Q: What does HSEsol give for a neutral Te vacancy in SrAg2Te2 (I4/mmm) (25-atom cell)?
A: The calculated largest energy gap near the Fermi level is 1.467 eV and the calculated HOMO-LUMO gap is 1.467 eV.

Task: estimate the HSE06+D3(BJ) result for ordered InSe0.75S0.25 (P6_3mc).
Answer: calculated largest energy gap near the Fermi level 1.273 eV and calculated HOMO-LUMO gap 1.273 eV

Q: What does r2SCAN meta-GGA give for a neutral Fr vacancy (8-fold site) in Fr2AsP2 (Fmmm) (30-atom cell)?
A: The calculated largest energy gap near the Fermi level is 0.875 eV and the calculated HOMO-LUMO gap is 0.000 eV.

Q: What does r2SCAN+D3(BJ) give for ordered K0.5Li0.5CuCl2 (I222)?
A: The calculated largest energy gap near the Fermi level is 2.381 eV and the calculated HOMO-LUMO gap is 2.381 eV.

Q: What does HSE06 hybrid DFT give for InGa4AlP6 (C2)?
A: The calculated largest energy gap near the Fermi level is 2.282 eV and the calculated HOMO-LUMO gap is 2.282 eV.

Task: estimate the LC-ωPBE result for a N substitutional in black phosphorus (P) (substitution level 1/24).
Answer: calculated largest energy gap near the Fermi level 4.903 eV and calculated HOMO-LUMO gap 4.903 eV
In the lab, undoped P (black phosphorus (orthorhombic), Cmce) shows a band gap of 0.33 eV (4.4 K, scanning tunneling spectroscopy).

Q: What does HSE06 hybrid DFT give for a P-for-S substitution (next to 3 Cd and 1 Zn) in ordered Cd0.5Hg0.25Zn0.25S (Pm) (doped with 25% phosphorus)?
A: The calculated largest energy gap near the Fermi level is 0.507 eV and the calculated HOMO-LUMO gap is 0.000 eV.

Q: What does HSE06 hybrid DFT give for Cs3SbTe3 (R3m)?
A: The calculated largest energy gap near the Fermi level is 2.026 eV and the calculated HOMO-LUMO gap is 2.026 eV.

Q: What does DD-r2SCANH give for a Ca-for-Li substitution in LiNbO3-type LiTaO3 (substitution level 1/8) (remark: doubtful: the k-mesh, or the interpolation on it, may be too coarse)?
A: The calculated largest energy gap near the Fermi level is 4.732 eV, the total spin moment per cell is 1 μ_B and the largest atomic spin magnetic moment is 0.185 μ_B.
Experiment gives undoped LiTaO3 (R3c) a band gap of 4.6 eV.

Q: What does WC give for wurtzite GaP (P6_3mc)?
A: The calculated largest energy gap near the Fermi level is 1.311 eV and the calculated HOMO-LUMO gap is 1.311 eV.
Experimentally, GaP (P63mc) has a band gap of 2.19 eV (nanostructure, film, 10 K, photoluminescence excitation).

Task: estimate the HISS result for wurtzite InAs (P6_3mc).
Answer: calculated largest energy gap near the Fermi level 0.925 eV and calculated HOMO-LUMO gap 0.925 eV
Experiment gives InAs (wurtzite, P63mc) a band gap of 0.44 eV (nanostructure, 300 K, polarized photocurrent spectroscopy).

Q: What does HSE06 hybrid DFT give for P substituting for S (site 4 of 5) in MgZn5S5Se (R3m) (1 in 20)?
A: The calculated largest energy gap near the Fermi level is 2.150 eV, the calculated HOMO-LUMO gap is 0.000 eV, the total spin moment per cell is 1 μ_B and the largest atomic spin magnetic moment is 0.423 μ_B.